formula & space group & system & theory & remark & result & experiment \\
\hline
SnMg$_{2}$SiN$_{4}$ & I-4, #82 & - & PBEsol & without LO-TO splitting & top zone-centre optical mode 767 cm⁻¹ & - \\
SnSi$_{3}$O$_{8}$ & Pmm2, #25 & - & r2SCAN & - & average electron effective mass 0.37 m0 & - \\
tetragonal Na$_3$ScF$_2$Cl$_4$ & I4/mmm & - & PBE0 & - & calculated minimum vertical band gap 6.539 eV & - \\
SnGeSi & Imm2 & - & r2SCAN & - & ΔE$_{f}$ 0.1 eV/atom & - \\
LiAu2CuSe2 & P-6m2 & - & HSEsol & - & calculated E$_{gap}$ 0.0 eV & - \\
Si$_{5}$C$_{3}$Ge$_{2}$ & I-4m2, #119 & at 4.5 GPa & PBE & - & volume per atom 14 A^3/atom & - \\
intermetallic Ce$_{3}$Tl & Pm-3m, #221 & - & PBEsol & - & net magnetization 0.6 μ_B/atom & - \\
WTiMo2Te8 & Pmm2 & - & r2SCAN & - & electronic density of states near the Fermi level (within about 0.4 eV) 0.394 states/eV per atom & - \\
CuPt-ordered AlGaAs$_{2}$ & - & uniaxial strain ∥ [0001]: +0.75% & PBEsol0 & doubtful: the k-mesh, or the interpolation on it, may be too coarse & calculated E$_{gap}$ 2.3 eV & - \\
MoWTe$_{2}$S$_{2}$ & - & free-standing 2D crystal, biaxial strain ε$_{∥}$ = +2.4% & PET-OMat-S (machine-learned potential) & - & E$_{strain}$ 13.99 meV per atom; mean normal membrane stress (tension positive) 2.564 N/m & - \\
Cd2PCl & R-3m & - & PBE & - & electronic density of states near the Fermi level (within about 0.2 eV) 0.177 states/eV per atom; mean Fermi velocity ⟨v$_{F}$⟩ 4.876 10⁵ m/s & - \\
CSi2O6 & C2 & - & PBE & - & lowest zone-center optical phonon frequency (negative if imaginary) 125.9 cm⁻¹; mean high-frequency relative permittivity 2.742; orientationally averaged refractive index in the long-wavelength limit 1.656 & - \\
intermetallic Cu$_{3}$In & P-3m1, #164 & at 2 GPa & PET-OMAD-S (machine-learned potential) & - & volume per atom 14 A^3/atom & - \\
InGaNSb & P3m1 & - & PBE+D3 & doubtful & mean Fermi velocity ⟨v$_{F}$⟩ 4.353 10⁵ m/s & - \\
AlNbAs2Cl2 & P2/m & on the lattice of AlNbAs2Br2 & r2SCAN+D3(BJ) & - & ⟨d$_{NN}$⟩ 2.535 angstrom; avg. NN distance at the Cl site (3 neighbors) 2.596 angstrom & - \\
SrPbSn2O6 & I-42m & -0.5% uniaxial strain along [110] & SevenNet-0 (machine-learned potential) & - & volume per atom 14 A^3/atom & - \\
tetragonal barium peroxide & - & - & LDA & - & average electron effective mass 0.55 m0 & - \\
Hf2Au & I4/mmm & +3% biaxial strain in the (001) plane & WC & - & volume per atom 20 A^3/atom & unstrained Hf2Au (I4/mmm): volume 20.19 Å³/atom (diffraction) \\
SnGe$_{3}$S$_{2}$Se$_{2}$ & Pm, #6 & - & GW (G₀W₀@PBE) & - & calculated minimum vertical band gap 1.337 eV & - \\
zinc-blende ZnO & - & - & PBEsol & - & volume per atom 12 A^3/atom & ZnO (P63mc): volume 11.80 Å³/atom (diffraction) \\
zirconium aluminum arsenide (Zr$_{10}$Al$_{3}$As$_{3}$) & P-62m, #189 & - & PBE & - & ΔE$_{f}$ -0.7 eV/atom & - \\
Pb6SeS2Te3 & P31m & - & r2SCAN & - & harmonic mean of the directional hole effective masses 0.503 m0 & - \\
SnGe & Pmm2 & -3% uniaxial strain along [010] & PBE & - & longest Sn–X distance (X = first-shell neighbor) 2.815 angstrom; mean transverse strain ε$_{trans}$ 0.724 % & - \\
AlB$_{5}$N$_{6}$ & R32, #155 & - & MACE-MPA-0+D3(BJ) (machine-learned potential) & - & volume per atom 9 A^3/atom & - \\